Relaxed structures from a DFT study of Re on Si's site in ZrSiO4 (I41/amd)

They can include metastable forms and reference structures, such as a clean host or a free molecule. Learned potentials proposed many of the starting structures, and made any amorphous part.

A periodic cell (O64ReSi15Zr16, charge +3), relaxed in r2SCAN with forces of up to 0.14 eV/Å left:
96
Lattice="6.6226 -6.6226 5.988 6.6226 6.6226 5.988 -6.6226 -6.6226 5.988" pbc="T T T"
O 1.218 -1.621 2.644
O -1.208 -1.664 2.657
Si 0.009 -1.643 3.733
Zr 3.499 1.657 3.769
O 3.327 -2.876 4.164
O 3.329 -0.424 4.171
O 0.016 -0.353 4.739
O 0.01 -2.849 4.817
Zr -0.004 -4.967 5.238
Si 3.323 -1.654 5.236
O -2.166 -4.967 5.63
O 2.104 -4.965 5.664
O 4.582 -4.968 5.687
O 2.121 1.656 5.651
O 4.578 1.656 5.682
O -4.714 -4.962 5.889
O 2.099 -1.65 6.306
O 4.553 -1.643 6.302
Si 3.322 -4.967 6.731
Zr 0.01 -1.68 6.732
Zr 6.636 -1.492 6.702
Si 3.332 1.656 6.734
Zr 6.636 4.805 6.702
Si -3.332 -4.966 6.758
O 6.494 -6.304 7.142
O -0.005 -6.18 7.136
O -0.008 -3.752 7.136
O 6.482 -3.626 7.146
O 6.647 0.47 7.16
O 6.646 2.844 7.162
O -3.274 -6.182 7.835
O 3.35 -6.177 7.818
O -3.27 -3.751 7.836
O 3.355 -3.757 7.819
O 3.333 0.441 7.807
O 3.334 2.871 7.807
Zr -3.294 -8.281 8.232
Zr 3.316 -8.281 8.227
Si 0.015 -4.966 8.195
Re 6.632 -4.966 8.215
Zr 3.316 -1.651 8.226
Si 6.64 1.656 8.26
O -1.204 -8.27 8.646
O 1.228 -8.258 8.644
O -1.204 -1.661 8.645
O 1.229 -1.677 8.643
O 7.84 -1.69 8.632
O 5.414 -1.641 8.644
O -1.158 -4.968 9.31
O 1.216 -4.965 9.282
O 7.99 -4.963 9.276
O 5.415 1.655 9.31
O 7.843 1.656 9.329
O 5.338 -4.976 9.354
Si 0.013 -8.271 9.715
Si 0.013 -1.661 9.714
Si 6.631 -1.667 9.721
Zr 3.357 1.657 9.7
Zr 9.913 1.656 9.726
Zr 3.176 -4.966 9.753
O 3.291 -9.51 10.156
O 3.319 -7.052 10.154
O 3.321 -2.88 10.153
O 9.953 -2.885 10.159
O 3.289 -0.421 10.157
O 9.948 -0.433 10.153
O 6.634 -2.96 10.723
O 0.011 -9.487 10.795
O 0.018 -7.034 10.78
O 0.017 -2.899 10.78
O 6.636 -0.463 10.806
O 0.013 -0.446 10.794
Zr -0.019 -11.589 11.045
Si 3.319 -8.281 11.223
Zr 0.023 -4.966 11.22
Si 3.319 -1.65 11.222
Si 9.946 -1.656 11.224
Zr 6.64 -4.967 11.404
O 2.088 -4.965 11.657
O 4.539 -4.966 11.663
O 2.092 -8.282 12.294
O 4.546 -8.264 12.288
O 2.092 -1.653 12.294
O 4.546 -1.667 12.288
O 8.722 -1.663 12.294
O 11.175 -1.665 12.291
Si 3.317 -4.966 12.733
Zr 6.632 -1.63 12.72
O 6.655 -6.188 13.163
O 6.656 -3.744 13.163
O 3.299 -6.184 13.8
O 3.299 -3.749 13.801
Zr 3.329 -8.274 14.22
Si 6.647 -4.966 14.221
O 5.409 -4.966 15.257
O 7.859 -4.966 15.296

A periodic cell (O64ReSi15Zr16, charge +1, atomic moments summing to 1.9 μB), relaxed in r2SCAN with forces of up to 0.12 eV/Å left:
96
Lattice="6.6226 -6.6226 5.988 6.6226 6.6226 5.988 -6.6226 -6.6226 5.988" pbc="T T T"
O -1.212 -1.616 2.658
O 1.213 -1.616 2.661
Si 0 -1.642 3.741
Zr 3.398 1.655 3.783
O 3.312 -2.873 4.169
O 3.327 -0.43 4.174
O -0.001 -2.87 4.803
O -0.002 -0.42 4.818
Zr 0 -4.968 5.239
Si 3.314 -1.654 5.24
O -4.543 -4.967 5.661
O -2.095 -4.966 5.676
O 2.095 -4.97 5.676
O 4.543 -4.969 5.661
O 2.109 1.653 5.729
O 4.554 1.655 5.685
O 2.094 -1.653 6.31
O 4.537 -1.644 6.307
Si -3.322 -4.968 6.739
Si 3.322 -4.968 6.739
Zr 0 -1.674 6.724
Zr 6.623 -1.578 6.697
Zr 6.623 4.888 6.696
Si 3.337 1.655 6.771
O 6.623 -6.255 6.961
O 6.624 -3.679 6.96
O -0.001 -6.184 7.145
O 0.002 -3.751 7.146
O 6.624 0.447 7.172
O 6.622 2.863 7.173
O -3.346 -6.182 7.818
O 3.347 -6.18 7.82
O -3.348 -3.756 7.821
O 3.345 -3.755 7.818
O 3.348 0.433 7.833
O 3.348 2.877 7.833
Zr -3.314 -8.276 8.235
Zr 3.314 -8.275 8.234
Si 0 -4.968 8.211
Re 6.623 -4.967 8.244
Zr 3.314 -1.66 8.234
Si 6.623 1.655 8.254
O -1.222 -8.242 8.634
O 1.223 -8.241 8.636
O -1.222 -1.694 8.636
O 1.222 -1.693 8.634
O 5.409 -1.697 8.649
O 7.835 -1.697 8.647
O -1.205 -4.967 9.295
O 1.205 -4.969 9.295
O 5.407 1.653 9.322
O 7.838 1.656 9.322
O 5.32 -4.966 9.5
O 7.926 -4.972 9.5
Si 0 -8.252 9.698
Si 0 -1.683 9.698
Si 6.623 -1.671 9.728
Zr 3.328 1.655 9.745
Zr 9.917 1.654 9.746
Zr 3.224 -4.968 9.771
O 3.312 -9.494 10.155
O 3.299 -7.052 10.164
O 3.296 -2.882 10.161
O 9.947 -2.884 10.163
O 3.311 -0.44 10.157
O 9.934 -0.442 10.155
O -0.002 -9.481 10.739
O 0.002 -0.455 10.74
O -0.001 -7.036 10.784
O 0.001 -2.9 10.784
O 6.625 -2.893 10.805
O 6.624 -0.444 10.791
Zr 0 -11.59 11.109
Si 3.309 -8.277 11.228
Zr 0 -4.968 11.23
Si 3.309 -1.659 11.228
Si 9.937 -1.659 11.228
Zr 6.623 -4.968 11.352
O 2.068 -4.967 11.673
O 4.514 -4.966 11.717
O 2.085 -8.269 12.293
O 4.527 -8.278 12.3
O 2.087 -1.669 12.295
O 4.529 -1.661 12.298
O 8.719 -1.658 12.3
O 11.161 -1.667 12.293
Zr 6.624 -1.639 12.712
Si 3.286 -4.968 12.759
O 6.622 -6.194 13.17
O 6.624 -3.741 13.171
O 3.274 -6.191 13.82
O 3.275 -3.746 13.822
Zr 3.308 -8.283 14.222
Si 6.623 -4.968 14.225
O 5.394 -4.969 15.275
O 7.851 -4.968 15.276

A periodic cell (O64ReSi15Zr16, charge -1, atomic moments summing to 3.6 μB), relaxed in r2SCAN with forces of up to 0.11 eV/Å left:
96
Lattice="6.6226 -6.6226 5.988 6.6226 6.6226 5.988 -6.6226 -6.6226 5.988" pbc="T T T"
O -1.195 -1.585 2.639
O 1.237 -1.631 2.695
Si -0.002 -1.632 3.74
Zr 3.302 1.63 3.803
O 3.328 -2.894 4.191
O 3.371 -0.459 4.16
O -0.011 -2.881 4.788
O -0.099 -0.464 4.865
Zr 0 -4.968 5.241
Si 3.309 -1.658 5.239
O 4.504 -5.068 5.616
O -4.504 -4.868 5.615
O -2.087 -4.957 5.691
O 2.087 -4.979 5.691
O 4.552 1.65 5.688
O 2.113 1.697 5.795
O 2.074 -1.64 6.288
O 4.507 -1.598 6.321
Si -3.335 -4.966 6.74
Si 3.335 -4.97 6.741
Zr -0.018 -1.674 6.716
Zr 6.598 -1.665 6.677
Zr 6.647 4.976 6.676
O 6.947 -6.261 6.841
O 6.298 -3.674 6.841
Si 3.36 1.669 6.792
O 0.002 -6.18 7.145
O -0.002 -3.755 7.146
O 6.615 0.434 7.173
O 6.632 2.876 7.173
O -3.337 -6.205 7.785
O 3.382 -6.164 7.842
O -3.382 -3.773 7.842
O 3.336 -3.731 7.785
O 3.392 2.897 7.847
O 3.353 0.444 7.852
Zr -3.309 -8.281 8.236
Zr 3.336 -8.255 8.233
Si 0 -4.968 8.229
Re 6.623 -4.967 8.234
Zr 3.309 -1.654 8.234
Si 6.623 1.655 8.238
O -1.211 -8.237 8.615
O 1.243 -8.199 8.622
O -1.242 -1.736 8.622
O 1.211 -1.698 8.616
O 7.818 -1.727 8.626
O 5.386 -1.681 8.683
O -1.221 -4.977 9.295
O 1.221 -4.96 9.295
O 5.411 1.657 9.322
O 7.835 1.653 9.322
O 7.916 -5.292 9.627
O 5.329 -4.643 9.628
Si 0.014 -8.231 9.676
Si -0.014 -1.705 9.677
Si 6.625 -1.68 9.727
Zr 3.32 -4.943 9.791
Zr 9.917 1.636 9.752
Zr 3.329 1.673 9.751
O 3.337 -9.47 10.138
O 3.253 -2.853 10.147
O 9.909 -0.465 10.139
O 3.32 -7.043 10.173
O 9.926 -2.892 10.173
O 3.295 -0.419 10.18
O 0.042 -9.478 10.673
O -0.042 -0.458 10.674
O -0.006 -7.039 10.78
O 0.005 -2.898 10.78
O 6.634 -0.432 10.777
O 6.722 -2.848 10.853
Zr 0 -11.591 11.142
Si 3.304 -8.272 11.228
Zr 0 -4.969 11.228
Si 3.313 -1.654 11.228
Si 9.942 -1.664 11.228
Zr 6.624 -4.967 11.313
O 2.071 -4.962 11.676
O 4.51 -5.01 11.783
O 2.076 -8.288 12.283
O 4.503 -8.304 12.318
O 2.116 -1.716 12.309
O 4.548 -1.673 12.276
O 8.743 -1.632 12.317
O 11.17 -1.649 12.283
Zr 6.642 -1.639 12.705
Si 3.263 -4.982 12.78
O 6.62 -6.204 13.18
O 6.626 -3.731 13.18
O 3.231 -6.211 13.835
O 3.269 -3.758 13.841
Zr 3.286 -8.304 14.222
Si 6.623 -4.968 14.222
O 5.386 -4.971 15.264
O 7.86 -4.966 15.264

A periodic cell (O64ReSi15Zr16, charge -3), relaxed in r2SCAN:
96
Lattice="6.6226 -6.6226 5.988 6.6226 6.6226 5.988 -6.6226 -6.6226 5.988" pbc="T T T"
O 1.222 -1.65 2.681
O -1.23 -1.613 2.669
O 1.423 0.997 3.437
Si -0.01 -1.646 3.747
Zr 3.303 1.64 3.786
O 3.314 -2.879 4.161
O 3.422 -0.449 4.179
O 0.001 -2.884 4.788
O -0.074 -0.48 4.882
Si 3.323 -1.665 5.229
Zr 0.007 -5.06 5.271
O -4.503 -5.012 5.629
O 4.529 -4.964 5.655
O -2.093 -4.912 5.675
O 2.111 -4.925 5.674
O 2.096 1.73 5.709
O 4.53 1.663 5.691
O 2.109 -1.656 6.297
O 4.538 -1.659 6.292
Zr 6.622 -1.565 6.643
Si -3.313 -4.983 6.731
Si 3.325 -4.971 6.742
Zr -0.002 -1.656 6.709
Zr 6.62 5.077 6.707
Si 3.311 1.674 6.761
O 6.626 -6.214 6.945
O 6.726 -3.627 6.871
O 0.001 -3.713 7.175
O 6.613 0.477 7.151
O 6.613 2.896 7.18
O -0.003 -6.141 7.281
O -3.217 -6.205 7.778
O 3.247 -6.203 7.784
O -3.439 -3.776 7.815
O 3.37 -3.763 7.822
O 3.312 0.433 7.803
O 3.346 2.881 7.836
Zr -3.315 -8.265 8.222
Zr 3.308 -8.27 8.22
Zr 3.367 -1.666 8.228
Si -0.009 -4.891 8.276
Si 6.623 1.675 8.251
Re 6.742 -4.675 8.445
O -1.235 -8.231 8.622
O 1.24 -8.222 8.637
O -1.239 -1.723 8.641
O 1.248 -1.728 8.644
O 5.417 -1.727 8.601
O 7.849 -1.645 8.626
O -1.232 -4.881 9.336
O 1.207 -4.877 9.344
Si 6.664 -2.58 9.347
O 5.391 1.651 9.299
O 7.859 1.661 9.295
O 5.228 -5.243 9.42
Si -0.005 -8.223 9.664
Si 0.004 -1.684 9.678
Zr 3.325 1.652 9.738
Zr 9.927 1.658 9.745
Zr 3.285 -4.99 9.784
O 9.903 -2.874 10.144
O 3.325 -0.444 10.142
O 3.305 -9.505 10.153
O 3.276 -7.074 10.159
O 3.342 -2.883 10.165
O 9.942 -0.433 10.16
O -0.016 -9.449 10.697
O -0.009 -6.996 10.749
O 0.001 -0.429 10.671
O -0.006 -2.858 10.803
O 6.5 -2.775 10.954
O 6.643 -0.336 10.968
Zr 0.008 -11.603 11.189
Si 3.309 -8.289 11.219
Zr 6.609 -4.912 11.171
Si 3.319 -1.656 11.221
Si 9.922 -1.657 11.219
Zr -0.011 -4.903 11.258
O 2.071 -4.972 11.694
O 4.513 -4.982 11.725
O 4.501 -8.313 12.312
O 2.084 -8.239 12.267
O 2.084 -1.657 12.272
O 8.733 -1.686 12.306
O 11.15 -1.663 12.276
O 4.491 -1.649 12.325
Zr 6.611 -1.549 12.638
Si 3.294 -4.966 12.762
O 6.644 -6.248 13.233
O 6.624 -3.743 13.15
O 3.289 -6.191 13.821
O 3.283 -3.741 13.817
Zr 3.264 -8.278 14.215
Si 6.626 -4.959 14.204
O 5.39 -4.952 15.271
O 7.859 -4.94 15.274

A periodic cell (O64ReSi15Zr16, charge -3, atomic moments summing to 1.8 μB), relaxed in r2SCAN with forces of up to 0.37 eV/Å left:
96
Lattice="6.6226 -6.6226 5.988 6.6226 6.6226 5.988 -6.6226 -6.6226 5.988" pbc="T T T"
O 1.21 -1.657 2.697
O -1.227 -1.637 2.658
O 1.246 0.815 3.728
Zr 3.117 1.684 3.728
Si -0.03 -1.68 3.761
O 3.309 -2.867 4.164
O 3.428 -0.434 4.151
O 0.019 -2.936 4.784
O -0.247 -0.579 4.947
Si 3.317 -1.634 5.215
Zr 0.016 -5.105 5.261
O -4.494 -4.969 5.607
O 4.536 -4.932 5.65
O -2.083 -4.979 5.664
O 2.118 -4.953 5.686
O 4.516 1.698 5.675
O 2.074 1.808 5.746
O 2.093 -1.624 6.277
O 4.525 -1.642 6.292
Zr 6.622 -1.574 6.619
Si -3.309 -4.957 6.712
Si 3.345 -4.957 6.745
Zr -0.016 -1.721 6.722
Zr 6.623 5.065 6.715
O 6.739 -3.622 6.842
Si 3.321 1.701 6.753
O 6.639 -6.207 6.952
O 6.589 0.47 7.135
O -0.004 -3.75 7.173
O 6.616 2.897 7.178
O -0.01 -6.17 7.252
O -3.371 -6.162 7.792
O 3.334 -6.179 7.806
O -3.33 -3.718 7.754
O 3.358 -3.747 7.822
O 3.316 0.448 7.79
O 3.36 2.892 7.851
Zr 3.314 -8.262 8.22
Zr -3.321 -8.25 8.232
Zr 3.372 -1.655 8.221
Si 6.623 1.667 8.235
Si -0.028 -4.933 8.28
Re 6.965 -4.687 8.406
O -1.239 -8.225 8.6
O 1.246 -8.216 8.63
O 5.435 -1.799 8.591
O -1.212 -1.688 8.636
O 1.257 -1.716 8.637
O 7.869 -1.571 8.612
O -1.264 -4.911 9.322
O 1.214 -4.917 9.326
O 5.399 1.631 9.296
O 7.856 1.636 9.288
Si 6.737 -2.523 9.363
O 5.385 -5.111 9.515
Si -0.011 -8.221 9.644
Si 0.022 -1.677 9.685
Zr 3.335 1.659 9.727
Zr 9.921 1.672 9.745
Zr 3.354 -4.974 9.767
O 9.91 -2.834 10.121
O 3.326 -0.443 10.125
O 3.326 -9.493 10.158
O 3.313 -7.058 10.152
O 3.339 -2.877 10.166
O 9.966 -0.406 10.165
O -0.026 -9.456 10.662
O -0.019 -7.008 10.738
O 0.019 -0.427 10.688
O 0.001 -2.857 10.796
O 6.518 -2.877 10.94
O 6.656 -0.398 10.937
Zr 0.006 -11.593 11.19
Si 3.316 -8.272 11.219
Zr -0.048 -4.911 11.222
Si 3.312 -1.646 11.217
Si 9.937 -1.639 11.213
Zr 6.583 -5.061 11.304
O 2.052 -4.96 11.673
O 4.482 -4.981 11.738
O 2.076 -8.212 12.247
O 4.486 -8.317 12.335
O 8.745 -1.666 12.302
O 11.16 -1.655 12.275
O 2.081 -1.648 12.272
O 4.487 -1.616 12.319
Zr 6.614 -1.585 12.625
Si 3.25 -4.951 12.76
O 6.639 -6.218 13.198
O 6.597 -3.738 13.186
O 3.279 -6.172 13.821
O 3.264 -3.725 13.816
Zr 3.288 -8.255 14.209
Si 6.621 -4.958 14.227
O 5.385 -4.978 15.279
O 7.861 -4.959 15.273

A periodic cell (O64ReSi15Zr16, charge -2, atomic moments summing to 0.9 μB), relaxed in r2SCAN with forces of up to 0.30 eV/Å left:
96
Lattice="6.6226 -6.6226 5.988 6.6226 6.6226 5.988 -6.6226 -6.6226 5.988" pbc="T T T"
O -1.229 -1.621 2.672
O 1.221 -1.604 2.673
O 1.457 1.153 3.388
Si -0.005 -1.642 3.742
Zr 3.396 1.644 3.789
O 3.305 -2.873 4.16
O 3.399 -0.438 4.177
O 0.005 -2.873 4.791
O -0.031 -0.458 4.866
Si 3.322 -1.659 5.228
Zr -0.002 -5.081 5.253
O 4.508 -4.951 5.637
O -4.521 -5.012 5.655
O -2.098 -4.918 5.665
O 2.096 -4.947 5.679
O 2.086 1.691 5.694
O 4.533 1.667 5.694
O 2.109 -1.654 6.3
O 4.538 -1.645 6.292
Zr 6.625 -1.56 6.631
Si -3.309 -4.981 6.733
Si 3.32 -4.972 6.74
Zr 0.006 -1.682 6.702
Zr 6.615 5.069 6.705
Si 3.298 1.663 6.757
O 6.53 -6.216 6.937
O 6.64 -3.634 6.872
O 6.607 0.475 7.149
O 0.009 -3.72 7.165
O 6.621 2.899 7.181
O 0.003 -6.148 7.261
O -3.197 -6.199 7.788
O 3.28 -6.198 7.794
O -3.408 -3.77 7.815
O 3.367 -3.762 7.82
O 3.313 0.428 7.805
O 3.322 2.873 7.829
Zr -3.31 -8.265 8.223
Zr 3.309 -8.274 8.217
Zr 3.356 -1.666 8.228
Si 6.614 1.676 8.247
Si 0.02 -4.901 8.26
Re 6.764 -4.692 8.414
O -1.235 -8.23 8.623
O 1.241 -8.22 8.631
O 5.418 -1.756 8.603
O -1.227 -1.712 8.631
O 1.242 -1.71 8.63
O 7.861 -1.63 8.62
O -1.197 -4.879 9.331
O 1.228 -4.891 9.332
O 5.383 1.651 9.295
O 7.841 1.652 9.303
Si 6.683 -2.522 9.361
O 5.276 -5.184 9.479
Si -0.001 -8.225 9.662
Si 0.008 -1.684 9.678
Zr 3.32 1.652 9.74
Zr 3.293 -4.988 9.773
Zr 9.908 1.657 9.756
O 9.904 -2.881 10.144
O 3.33 -0.446 10.139
O 3.304 -9.505 10.15
O 3.286 -7.069 10.158
O 3.328 -2.886 10.165
O 9.948 -0.441 10.157
O -0.005 -9.451 10.696
O -0.007 -6.996 10.746
O 0.005 -0.434 10.68
O 0.003 -2.862 10.796
O 6.572 -2.849 10.95
O 6.616 -0.373 10.951
Zr -0.014 -11.608 11.188
Si 3.312 -8.288 11.215
Si 3.316 -1.657 11.22
Si 9.925 -1.662 11.219
Zr 6.554 -4.968 11.319
Zr 0.002 -4.903 11.258
O 2.065 -4.975 11.687
O 4.493 -4.987 11.751
O 2.088 -8.251 12.268
O 4.513 -8.295 12.301
O 4.5 -1.678 12.315
O 8.731 -1.679 12.302
O 11.15 -1.684 12.277
O 2.086 -1.637 12.277
Zr 6.615 -1.553 12.642
Si 3.263 -4.968 12.778
O 6.625 -6.208 13.192
O 6.606 -3.745 13.173
O 3.268 -6.193 13.828
O 3.26 -3.742 13.825
Zr 3.285 -8.278 14.211
Si 6.616 -4.959 14.232
O 5.378 -4.968 15.28
O 7.852 -4.96 15.283

A periodic cell (O64ReSi15Zr16, charge -2, atomic moments summing to 2.8 μB), relaxed in r2SCAN with forces of up to 0.15 eV/Å left:
96
Lattice="6.6226 -6.6226 5.988 6.6226 6.6226 5.988 -6.6226 -6.6226 5.988" pbc="T T T"
O -1.221 -1.612 2.679
O 1.223 -1.607 2.681
Si 0 -1.669 3.751
Zr 3.306 1.634 3.798
O 3.307 -2.88 4.161
O 3.344 -0.443 4.174
O 0.003 -2.915 4.784
O -0.006 -0.517 4.904
Si 3.309 -1.666 5.226
Zr 0.001 -5.108 5.255
O -4.518 -4.976 5.626
O 4.519 -4.973 5.627
O -2.104 -4.958 5.694
O 2.104 -4.963 5.693
O 4.546 1.66 5.686
O 2.113 1.664 5.774
O 2.11 -1.677 6.313
O 4.537 -1.631 6.273
Zr 6.622 -1.543 6.589
Si -3.342 -4.975 6.742
Si 3.342 -4.975 6.742
O 6.623 -3.592 6.743
Zr 0.001 -1.719 6.714
Zr 6.622 5.069 6.713
Si 3.351 1.66 6.785
O 6.624 -6.196 6.94
O 6.621 0.487 7.134
O -0.003 -6.167 7.235
O 0.003 -3.747 7.163
O 6.625 2.906 7.192
O -3.329 -6.188 7.813
O 3.333 -6.189 7.814
O -3.418 -3.762 7.822
O 3.412 -3.762 7.822
O 3.352 0.428 7.831
O 3.371 2.879 7.845
Zr -3.316 -8.272 8.222
Zr 3.317 -8.272 8.219
Zr 3.343 -1.657 8.226
Si 6.623 1.673 8.247
Si 0 -4.931 8.259
Re 6.627 -4.602 8.316
O -1.245 -8.191 8.6
O 1.245 -8.187 8.601
O -1.232 -1.724 8.633
O 1.233 -1.72 8.634
O 5.386 -1.624 8.612
O 7.86 -1.619 8.612
O -1.226 -4.908 9.318
O 1.226 -4.912 9.319
O 5.399 1.635 9.308
O 7.848 1.633 9.307
Si 6.625 -2.41 9.368
Si 0 -8.203 9.624
O 5.343 -5.237 9.584
O 7.904 -5.248 9.587
Si 0.001 -1.689 9.683
Zr 3.317 -4.988 9.784
Zr 3.334 1.648 9.75
Zr 9.912 1.647 9.752
O 3.313 -9.502 10.149
O 3.287 -7.067 10.162
O 3.342 -2.887 10.156
O 9.9 -2.887 10.155
O 3.293 -0.446 10.152
O 9.956 -0.447 10.151
O 0.002 -9.452 10.61
O -0.003 -6.992 10.731
O -0.001 -0.44 10.685
O 0.002 -2.867 10.799
O 6.622 -2.899 10.924
O 6.623 -0.419 10.916
Zr 0 -11.599 11.143
Si 3.314 -8.289 11.215
Zr 0 -4.901 11.242
Si 3.309 -1.663 11.219
Si 9.937 -1.664 11.219
Zr 6.624 -5.045 11.342
O 2.078 -4.965 11.674
O 4.511 -4.959 11.761
O 4.512 -8.306 12.304
O 2.085 -8.249 12.26
O 2.082 -1.669 12.28
O 4.498 -1.669 12.307
O 8.747 -1.668 12.306
O 11.165 -1.671 12.278
Zr 6.623 -1.584 12.622
Si 3.273 -4.963 12.773
O 6.623 -6.221 13.197
O 6.624 -3.743 13.183
O 3.273 -6.194 13.82
O 3.252 -3.744 13.832
Zr 3.28 -8.28 14.215
Si 6.623 -4.963 14.227
O 5.382 -4.979 15.266
O 7.864 -4.98 15.267

A periodic cell (O64ReSi15Zr16, atomic moments summing to 2.8 μB), relaxed in r2SCAN with forces of up to 0.18 eV/Å left:
96
Lattice="6.6226 -6.6226 5.988 6.6226 6.6226 5.988 -6.6226 -6.6226 5.988" pbc="T T T"
O -1.211 -1.596 2.657
O 1.212 -1.596 2.658
Si 0 -1.632 3.74
Zr 3.341 1.655 3.798
O 3.306 -2.867 4.166
O 3.324 -0.43 4.178
O 0 -2.877 4.788
O -0.001 -0.451 4.856
Zr 0 -4.968 5.241
Si 3.314 -1.654 5.24
O -4.517 -4.967 5.624
O 4.517 -4.969 5.625
O -2.091 -4.968 5.691
O 2.09 -4.969 5.692
O 4.557 1.655 5.684
O 2.118 1.655 5.782
O 2.101 -1.661 6.314
O 4.537 -1.645 6.302
Si -3.336 -4.968 6.74
Si 3.335 -4.968 6.741
Zr 0.001 -1.677 6.717
Zr 6.622 -1.626 6.682
Zr 6.623 4.936 6.681
Si 3.36 1.655 6.788
O 6.625 -6.226 6.852
O 6.621 -3.708 6.853
O 0 -6.181 7.143
O 0 -3.755 7.143
O 6.623 0.438 7.175
O 6.623 2.873 7.176
O -3.371 -6.18 7.821
O 3.371 -6.179 7.823
O -3.372 -3.757 7.823
O 3.37 -3.756 7.822
O 3.376 0.428 7.844
O 3.377 2.882 7.845
Zr -3.32 -8.27 8.235
Zr 3.32 -8.27 8.233
Si 0 -4.968 8.22
Re 6.623 -4.967 8.234
Zr 3.32 -1.665 8.234
Si 6.623 1.655 8.247
O -1.227 -8.214 8.623
O 1.228 -8.213 8.624
O -1.227 -1.722 8.623
O 1.227 -1.721 8.623
O 5.411 -1.716 8.646
O 7.834 -1.716 8.645
O -1.218 -4.968 9.292
O 1.217 -4.968 9.292
O 5.41 1.655 9.325
O 7.835 1.655 9.325
O 5.363 -4.967 9.615
O 7.882 -4.972 9.615
Si 0 -8.23 9.68
Si 0 -1.705 9.68
Si 6.623 -1.681 9.727
Zr 3.281 -4.968 9.786
Zr 3.332 1.655 9.751
Zr 9.913 1.654 9.752
O 3.317 -9.489 10.153
O 3.301 -7.052 10.167
O 3.3 -2.883 10.166
O 9.945 -2.883 10.166
O 3.317 -0.446 10.154
O 9.929 -0.447 10.153
O 0 -9.472 10.686
O 0 -0.463 10.687
O 0 -7.034 10.784
O 0 -2.902 10.784
O 6.624 -2.862 10.843
O 6.623 -0.436 10.777
Zr 0 -11.59 11.101
Si 3.309 -8.277 11.228
Zr 0 -4.968 11.228
Si 3.309 -1.659 11.228
Si 9.937 -1.659 11.228
Zr 6.623 -4.968 11.354
O 2.066 -4.967 11.672
O 4.505 -4.968 11.77
O 2.085 -8.269 12.29
O 4.522 -8.285 12.303
O 2.086 -1.668 12.29
O 4.522 -1.652 12.303
O 8.724 -1.651 12.303
O 11.161 -1.667 12.29
Zr 6.624 -1.636 12.705
Si 3.262 -4.968 12.776
O 6.623 -6.206 13.185
O 6.623 -3.729 13.185
O 3.245 -6.195 13.832
O 3.246 -3.741 13.833
Zr 3.302 -8.289 14.223
Si 6.623 -4.968 14.222
O 5.384 -4.968 15.259
O 7.862 -4.968 15.259

A periodic cell (O64ReSi15Zr16, charge +2, atomic moments summing to 0.9 μB), relaxed in r2SCAN with forces of up to 0.11 eV/Å left:
96
Lattice="6.6226 -6.6226 5.988 6.6226 6.6226 5.988 -6.6226 -6.6226 5.988" pbc="T T T"
O -1.198 -1.613 2.643
O 1.225 -1.64 2.67
Si 0.003 -1.643 3.741
Zr 3.439 1.653 3.772
O 3.33 -2.882 4.176
O 3.337 -0.431 4.167
O -0.002 -2.862 4.811
O -0.039 -0.396 4.794
Zr 0.005 -4.967 5.239
Si 3.319 -1.654 5.238
O -2.101 -4.958 5.665
O 2.109 -4.975 5.668
O 4.574 -5.011 5.681
O -4.567 -4.923 5.686
O 2.111 1.66 5.691
O 4.56 1.654 5.681
O 2.091 -1.641 6.301
O 4.541 -1.637 6.31
Si -3.319 -4.965 6.737
Si 3.329 -4.97 6.736
Zr 0 -1.676 6.728
Zr 6.625 -1.535 6.705
Zr 6.632 4.846 6.706
Si 3.332 1.658 6.756
O 6.795 -6.265 7.049
O 0.004 -6.183 7.145
O 0.005 -3.75 7.145
O 6.448 -3.666 7.052
O 6.63 0.458 7.168
O 6.628 2.854 7.169
O -3.317 -6.187 7.807
O 3.363 -6.171 7.834
O -3.35 -3.764 7.835
O 3.331 -3.748 7.807
O 3.333 0.441 7.825
O 3.343 2.88 7.82
Zr -3.301 -8.283 8.233
Zr 3.319 -8.276 8.232
Si 0.006 -4.967 8.205
Re 6.628 -4.966 8.233
Zr 3.312 -1.651 8.232
Si 6.628 1.656 8.26
O -1.21 -8.262 8.64
O 1.23 -8.25 8.646
O -1.219 -1.682 8.646
O 1.22 -1.674 8.64
O 7.831 -1.702 8.63
O 5.408 -1.666 8.659
O -1.192 -4.966 9.297
O 1.205 -4.968 9.296
O 5.411 1.655 9.32
O 7.844 1.656 9.321
O 7.93 -5.145 9.412
O 5.33 -4.795 9.417
Si 0.008 -8.264 9.709
Si 0.003 -1.67 9.709
Si 6.631 -1.668 9.729
Zr 9.918 1.65 9.738
Zr 3.337 1.662 9.738
Zr 3.196 -4.963 9.76
O 3.321 -9.488 10.146
O 9.933 -0.446 10.146
O 3.319 -7.043 10.165
O 3.298 -2.879 10.154
O 9.939 -2.89 10.165
O 3.301 -0.429 10.164
O 0.009 -9.485 10.774
O 0.004 -7.036 10.785
O 0.007 -2.898 10.785
O 6.673 -2.916 10.78
O 0.003 -0.449 10.773
O 6.637 -0.45 10.799
Zr 0.004 -11.59 11.079
Si 3.314 -8.275 11.227
Zr 0.005 -4.967 11.226
Si 3.315 -1.657 11.226
Si 9.942 -1.658 11.227
Zr 6.628 -4.967 11.375
O 2.075 -4.965 11.668
O 4.524 -4.97 11.681
O 2.082 -8.279 12.288
O 4.527 -8.283 12.307
O 2.093 -1.674 12.299
O 4.544 -1.671 12.289
O 8.73 -1.651 12.308
O 11.175 -1.654 12.288
Si 3.302 -4.969 12.744
Zr 6.634 -1.634 12.716
O 6.628 -6.189 13.164
O 6.631 -3.744 13.164
O 3.288 -6.191 13.808
O 3.298 -3.752 13.814
Zr 3.314 -8.281 14.221
Si 6.629 -4.967 14.22
O 5.405 -4.969 15.276
O 7.85 -4.964 15.278
